First-principles data

compound & symmetry & experiment & theory & remark & result \\
\hline
Li$_2$ZnGeO$_4$ & Pc & - & r²SCAN & - & largest eigenvalue of κ$_{lat}$ (r2SCAN, phonon BTE, T = 300 K) 15.22 W m⁻¹ K⁻¹ \\
Sb$_2$O$_3$ & P2$_1$2$_1$2$_1$ & - & HSE06+D3 & - & magnetic moment 0.00 Bohr magnetons per atom \\
Al1 B2 Bi1 O6 & C2 & - & DD-r2SCANH with spin-orbit coupling & - & computed band-gap energy 6.92 eV \\
Cs$_2$KMoF$_6$ & Fm$\bar{3}$m & - & r2SCAN+U & the magnetic order is undecided & μ$_{0M}$ 0.18 T; energy of the lowest non-ferromagnetic order relative to the ferromagnetic state 0.0 meV per magnetic atom \\
(100)-oriented Rh2O3(II)-type Ga$_2$O$_3$ surface & - & - & r²SCAN & - & surface formation energy 1.35 J/m2 \\
Sr$_3$SiO$_5$ & I4/mcm & Sr3SiO5 (P4/ncc): volume 14.44 Å³/atom (diffraction) & r2SCAN0 & - & volume 14.0 Å^3/atom \\
HfTiN & C2/m & - & r²SCAN & - & D$_{calc}$ 9.46 g cm⁻³; energy relative to competing phases 103 meV/atom; cohesive energy 6.62 eV per atom; density of states at the Fermi energy 0.56 per eV per atom \\
Ag$_2$CuAsS$_4$ & Pmn2$_1$ & - & r²SCAN & - & volume 20.9 Å^3/atom \\